r²SCAN gives HgZn3S4 [P-43m] a volume of 21.0 Å³ per atom.
PBEsol gives cubic Ca2Sn [Fm-3m] a volume of 34.7 Å³ per atom.
PET-OMat-S (machine-learned potential) predicts that ilmenite-type LiTaO3 [R-3] has a volume of 11.5 Å³ per atom. As measured, LiTaO3 (R3c) has a volume of 10.56 Å³/atom (diffraction).
PBEsol gives cubic SrGeF6 [Fm-3m] (-1.2% isotropic strain within the (111) plane) a volume of 18.4 Å³ per atom.
r²SCAN gives tetragonal CsRbTe [P4/nmm] (+1.5% isotropic strain within the (001) plane) a volume of 56.9 Å³ per atom.
r²SCAN gives tetragonal Li2CdSnS4 [I-42m] a volume of 22.7 Å³ per atom. Experiment gives Li2CdSnS4 (Pmn21) a volume of 22.48 Å³/atom (296 K, diffraction).
SevenNet-l3i5 (machine-learned potential) gives ScSbNi2O6 [R3] (-1% biaxial strain in the (11-20) plane) (remark: not the ground state) a volume of 11.1 Å³ per atom.
LDA gives β-Nb2C a volume of 13.6 Å³ per atom.
HSE06 predicts that orthorhombic Ta2O5 [Pbam] has a volume of 17.7 Å³ per atom. In experiments on Ta2O5 (Pmmm), the volume is 12.73 Å³/atom (diffraction).
PET-OMAD-S (machine-learned potential) gives rhombohedral ZnInAsSe [R3m] a volume of 25.5 Å³ per atom.
r²SCAN predicts that rhombohedral Nb3W2 [R-3m] has a volume of 17.1 Å³ per atom.
r²SCAN gives Zr3NbTi4Ge4 [Amm2] a volume of 17.6 Å³ per atom.